| Compound | Symmetry | Case | Method | V/N [A^3/atom] | experiment |
|---|---|---|---|---|---|
| CaHNi2Si | Cmcm | - | r2SCAN meta-GGA | 12.6 | - |
| Sr3MoTe5 (strontium molybdenum telluride) | I4/mcm | - | r2SCAN meta-GGA | 34.5 | - |
| iron(II) sulfide | P-62m | - | r2SCAN+rVV10 | 14.8 | FeS (P-62c): volume 15.09 Å³/atom (diffraction) |
| Mn7Se8 | C2/m | - | r2SCAN meta-GGA | 20.2 | - |
| intermetallic TiWSn2 | C2/m | - | r2SCAN meta-GGA | 21.1 | - |
| Zn2S3 (zinc sulfide) | Pmn21 | - | r2SCAN+rVV10 | 20.1 | - |
| tungsten triselenide | P212121 | - | r2SCAN+rVV10 | 23.8 | - |
| Sc2ZrTaN5 (scandium zirconium tantalum nitride) | P-1 | - | r2SCAN meta-GGA | 12.7 | - |
| ThTcCo | Imma | - | r2SCAN meta-GGA | 18.1 | - |
| Ti2W3B6 | I41md | - | r2SCAN meta-GGA | 9.8 | - |
| Cu3Ti2TaO8 (copper titanium tantalum oxide) | C2 | - | r2SCAN meta-GGA | 12.7 | - |
| CuIn2GeO6 | P21/c | - | r2SCAN meta-GGA | 11.5 | - |
| C2F3N | Pnma | - | HSE06+D3 | 16.3 | - |
| InAlSnO5 (indium aluminum tin oxide) | Cc | - | r2SCAN+rVV10 | 10.8 | - |
| Cu4HfO4 (copper hafnium oxide) | P21 | - | r2SCAN meta-GGA | 12.0 | - |
| Ge3Se7 | Cc | - | r2SCAN meta-GGA | 30.1 | - |
| O12SiV5 | P2/m | - | r2SCAN+U | 9.4 | - |
| AsFe2O3Sr2 | P4/nmm | - | r2SCAN meta-GGA | 15.5 | - |
| CaAl2TaS6 (calcium aluminum tantalum sulfide) | P63/mcm | - | r2SCAN meta-GGA | 21.6 | - |
| AlB2-type magnesium diboride | - | - | r2SCAN meta-GGA | 9.6 | volume 9.68 Å³/atom (diffraction) |
| Pt3RhO5 (platinum rhodium oxide) | P2/m | - | r2SCAN+rVV10 | 11.8 | - |
| SiB2CS2 | P3m1 | - | r2SCAN+rVV10 | 12.7 | - |
| GaB | C2/m | - | r2SCAN meta-GGA | 14.1 | - |
| LiLaHf2N4 (lithium lanthanum hafnium nitride) | Immm | spin-restricted | r2SCAN meta-GGA | 12.6 | - |
| ZnHfN | P4/nmm | - | r2SCAN meta-GGA | 12.4 | - |
| magnesium telluromolybdate | P21212 | - | r2SCAN+rVV10 | 12.9 | volume 13.12 Å³/atom (296 K, diffraction) |
| VCrH4 | P4/mmm | no spin | r2SCAN meta-GGA | 5.8 | - |
| YScO3 | P63cm | - | r2SCAN meta-GGA | 13.4 | - |
| Sr2Ga3Si4 (strontium gallium silicide) | P-3m1 | - | r2SCAN meta-GGA | 24.4 | - |
| Pt2SnVSe6 | P1 | - | r2SCAN+rVV10 | 21.4 | - |
| ScGa2CrSe6 | Cm | - | r2SCAN+rVV10 | 23.5 | - |
| Na2RhSnO6 (sodium rhodium tin oxide) | P21/c | - | r2SCAN meta-GGA | 11.3 | - |